With SCAN, we obtain for Sr2OBr2 (Cmmm) a calculated minimum direct band gap of 4.032 eV.
Calculations on InN4Y3 (Pm-3m, no. 221) (using the Sc3InN4 cell parameters) with hybrid DFT (HSE06) yield a calculated minimum direct band gap of 1.534 eV.
Calculations on GeO8Ti2Zr (Cmm2, no. 35) with GW (G0W0@PBEsol) yield a calculated minimum direct band gap of 3.185 eV.
With DFT (r2SCAN), we obtain for ordered CdS0.1Se0.9 (Cm, no. 8) a calculated minimum direct band gap of 1.110 eV.
Calculations on ordered AlSe0.5S0.5 (R3m, no. 160) (external pressure of 1.5 GPa) with r2SCAN+rVV10 yield a calculated minimum direct band gap of 2.746 eV.
Calculations on ordered Sn0.25Si0.75O2 (P1, no. 1) with DFT (r2SCAN) yield a calculated minimum direct band gap of 4.513 eV.
With mBJ, we obtain for Al2GaN3 (P-3m1, no. 164) (+2.4% equibiaxial strain in (0001)) a calculated minimum direct band gap of 3.584 eV. When Al2GaN3 (alloy, P63mc) is measured, the band gap is 4.87 eV (film, optical transmittance and reflectance).
With WC, we obtain for ordered BaZr0.5Ti0.5O3 (Fm-3m, no. 225) (initial space group: Fm-3m) a calculated minimum direct band gap of 2.294 eV.
With rev-vdW-DF2, we obtain for orthorhombic GeTe (+2.25% shear deformation between [001] and [010]) a calculated minimum direct band gap of 0.471 eV.
With hybrid DFT (HSE06), we obtain for Cu3LiO2 (R-3m, no. 166) a calculated minimum direct band gap of 2.679 eV.
With HSE06@PBE, we obtain for O5SbTa (Pm, no. 6) (uniaxial strain ε = +3.6% along [010]) a calculated minimum direct band gap of 2.623 eV.
With revPBE, we obtain for AlN (P63/mmc, no. 194) a calculated minimum direct band gap of 2.711 eV. In the lab, AlN (F-43m) shows a smallest direct gap of 5.93 eV (film, spectroscopic ellipsometry).
Calculations on GeO6Si2 (C2, no. 5) (uniaxial strain ε = +2.4% along [001]) with HSE06@PBE yield a calculated minimum direct band gap of 6.812 eV.
Calculations on ordered In0.5Ga0.25Al0.25N (P3m1, no. 156) with GW (G0W0@PBE) yield a calculated minimum direct band gap of 0.950 eV.
Calculations on Li2ZrWO6 (R3) (-4.5% biaxial strain in the (0001) plane, other dimensions held) with HSE06@PBE yield a calculated minimum direct band gap of 5.177 eV.
With HSE03, we obtain for Al2B3GaN6 (P3m1, no. 156) (+1.5% shear deformation between [11-20] and [1-100]) a calculated minimum direct band gap of 4.854 eV.
With hybrid DFT (HSE06), we obtain for Cd3HgS3Se (Pm) a calculated minimum direct band gap of 1.121 eV.
With SCAN, we obtain for MgZn2SeTe2 (Cm) a calculated minimum direct band gap of 1.339 eV.
With GW (G0W0@PBE), we obtain for rhombohedral BaO3Ti (uniaxial strain ε = -1.5% along [0001]) a calculated minimum direct band gap of 4.551 eV. Experimentally, unstrained BaO3Ti (P4mm) has a smallest direct gap of 3.05 eV (298 K, optical absorption).
Calculations on CaH4Mg (P21/m, no. 11) (-0.75% equibiaxial strain in (010)) with HSE06@PBE yield a calculated minimum direct band gap of 4.236 eV.
With HSE06@PBE, we obtain for ordered Sn0.25Ge0.5Si0.25O2 (P-1, no. 2) (+2% equibiaxial strain in (001)) a calculated minimum direct band gap of 3.416 eV.
With DFT (LDA), we obtain for S5SeSn3 (P3m1, no. 156) a calculated minimum direct band gap of 0.998 eV.
Calculations on LaLuO3 (P3m1, no. 156) with PBE0@PBE yield a calculated minimum direct band gap of 6.787 eV. Experiment gives LaLuO3 (Pnma) an optical gap of 5.6 eV (at an unstated temperature, on a single crystal).
Calculations on α-CsI3Pb (Pm-3m, no. 221) with HSEsol yield a calculated minimum direct band gap of 1.925 eV.